Crystal; Space group; Case; Functional; Remark; Result; experiment
Ba3In2P4; C2/c, monoclinic; Ga_In defect, 1 out of 8; HISS+SOC; -; "calculated largest eigenvalue gap in the neighborhood of the Fermi level 2.042 eV; calculated energy separation between the highest filled and lowest empty states 2.042 eV"; -
RaSrHfSnO6; F-43m, cubic; Ba_Ra defect, 1 out of 4; DD-RSH-CAM; -; "calculated largest eigenvalue gap in the neighborhood of the Fermi level 6.784 eV; calculated energy separation between the highest filled and lowest empty states 6.784 eV"; -
SrWO4; C2/c, monoclinic; -; TASK; -; "calculated largest eigenvalue gap in the neighborhood of the Fermi level 5.381 eV; calculated energy separation between the highest filled and lowest empty states 5.381 eV"; -
BaSrBiAt; R3m, rhombohedral; -; DD-r²SCANH; -; "calculated largest eigenvalue gap in the neighborhood of the Fermi level 1.901 eV; calculated energy separation between the highest filled and lowest empty states 1.901 eV"; -
karrooite (MgTi2O5); -; Zn_Ti defect, 1 out of 12; hybrid DFT (HSE06); -; "calculated largest eigenvalue gap in the neighborhood of the Fermi level 1.874 eV; calculated energy separation between the highest filled and lowest empty states 0.913 eV; total spin moment m_s of the cell 2 μB; largest atomic spin magnetic moment 0.714 μB"; undoped MgTi2O5 (Cmcm): band gap = 3.6 eV (298 K)
In5Al2Sb7; P1; -; hybrid DFT (HSE06); -; "calculated largest eigenvalue gap in the neighborhood of the Fermi level 0.855 eV; calculated energy separation between the highest filled and lowest empty states 0.855 eV"; -
In2Si2O7; Fd-3m; Cr substituting for Si, 1 in 8; hybrid DFT (HSE06); doubtful; calculated largest eigenvalue gap in the neighborhood of the Fermi level 2.316 eV; -
CaCu2O4; I41/a; Mg substituting for Ca, 1 in 4; HSEsol; -; "calculated largest eigenvalue gap in the neighborhood of the Fermi level 2.072 eV; calculated energy separation between the highest filled and lowest empty states 2.072 eV"; -
chalcopyrite CuInS2; -; Lu_In defect, 1 out of 8; r²SCAN0; -; "calculated largest eigenvalue gap in the neighborhood of the Fermi level 2.291 eV; calculated energy separation between the highest filled and lowest empty states 2.291 eV"; undoped CuInS2 (chalcopyrite, I-42d): band gap = 1.53 eV (single crystal, 300 K, spectroscopic ellipsometry)
In2Ga2Se3Te; -; neutral v_Ga defect (next to 1 In, 1 Se and 2 Te) in a sheet, calculated in a cell of 32 atoms; vdW-DF2; -; "calculated largest eigenvalue gap in the neighborhood of the Fermi level 1.014 eV; calculated energy separation between the highest filled and lowest empty states 0.000 eV"; -
β-WSi2; -; -; hybrid DFT (HSE06); -; "calculated largest eigenvalue gap in the neighborhood of the Fermi level 0.444 eV; calculated energy separation between the highest filled and lowest empty states 0.444 eV"; WSi2 (hexagonal, P6222): band gap = 0.4 eV (film, from temperature dependence of resistivity, resistivity versus temperature)
ScIn3Ga4N8; Pm, monoclinic; C_N defect (site 8 of 8), 1 out of 16; DFT (LDA); -; "calculated largest eigenvalue gap in the neighborhood of the Fermi level 0.950 eV; calculated energy separation between the highest filled and lowest empty states 0.000 eV"; -
B3 BeTe; -; -; hybrid DFT (HSE06); -; "calculated largest eigenvalue gap in the neighborhood of the Fermi level 2.758 eV; calculated energy separation between the highest filled and lowest empty states 2.758 eV"; band gap = 2.8 eV (indirect)
two-layer pseudowollastonite (CaSiO3); -; Hf_Ca defect (site 2 of 2), 1 out of 6; r²SCAN+D3(BJ); -; "calculated largest eigenvalue gap in the neighborhood of the Fermi level 4.528 eV; calculated energy separation between the highest filled and lowest empty states 0.448 eV"; -
Na2SnBr4; Cmmm, orthorhombic; neutral v_Br defect (5-fold site), calculated in a cell of 28 atoms; DFT (LDA); -; "calculated largest eigenvalue gap in the neighborhood of the Fermi level 1.827 eV; calculated energy separation between the highest filled and lowest empty states 0.444 eV"; -
TiSi5C6; R3, rhombohedral; -; MN15; -; "calculated largest eigenvalue gap in the neighborhood of the Fermi level 4.286 eV; calculated energy separation between the highest filled and lowest empty states 4.286 eV"; -
ZnGa2GeO6; P-3m1; -; PBE0; -; "calculated largest eigenvalue gap in the neighborhood of the Fermi level 2.060 eV; calculated energy separation between the highest filled and lowest empty states 2.060 eV"; -
Cu4MnSi2S7; P1; neutral S vacancy (site 4 of 4), 28-atom cell; r²SCAN+rVV10; -; "calculated largest eigenvalue gap in the neighborhood of the Fermi level 1.135 eV; calculated energy separation between the highest filled and lowest empty states 1.135 eV"; -
MnBi2Se4; I41/amd, tetragonal; -; RS-DDH; -; "calculated largest eigenvalue gap in the neighborhood of the Fermi level 1.507 eV; calculated energy separation between the highest filled and lowest empty states 1.507 eV; largest atomic spin magnetic moment 4.332 μB"; MnBi2Se4 (C2/m): ordered moment = 3.45 μB (single crystal, for Mn, 4.2 K, single-crystal neutron diffraction)
MgBrAt; C2/m, monoclinic; -; HSE06+D3(BJ); -; "calculated largest eigenvalue gap in the neighborhood of the Fermi level 3.604 eV; calculated energy separation between the highest filled and lowest empty states 3.604 eV"; -
CaAg2GeF8; Cmmm, orthorhombic; neutral Ge_i defect, calculated in a cell of 24 atoms; DFT-PBEsol; -; "calculated largest eigenvalue gap in the neighborhood of the Fermi level 1.750 eV; calculated energy separation between the highest filled and lowest empty states 0.251 eV"; -
HgZn4S3Te2; Cm; -; r²SCAN0; -; "calculated largest eigenvalue gap in the neighborhood of the Fermi level 2.582 eV; calculated energy separation between the highest filled and lowest empty states 2.582 eV"; -
YSc4AlN6; C2/m, monoclinic; neutral v_Sc defect (site 2 of 2), calculated in a cell of 36 atoms; hybrid DFT (HSE06); doubtful: the moment doesn't fit the electron count, so bands are partly filled on this k-mesh; "calculated largest eigenvalue gap in the neighborhood of the Fermi level 1.379 eV; calculated energy separation between the highest filled and lowest empty states 0.000 eV; total spin moment m_s of the cell 1.75 μB; largest atomic spin magnetic moment 0.522 μB"; -
Li2InAlSe4; I-42m, tetragonal; neutral v_In defect, calculated in a cell of 40 atoms; AK13; -; "calculated largest eigenvalue gap in the neighborhood of the Fermi level 1.119 eV; calculated energy separation between the highest filled and lowest empty states 0.867 eV"; -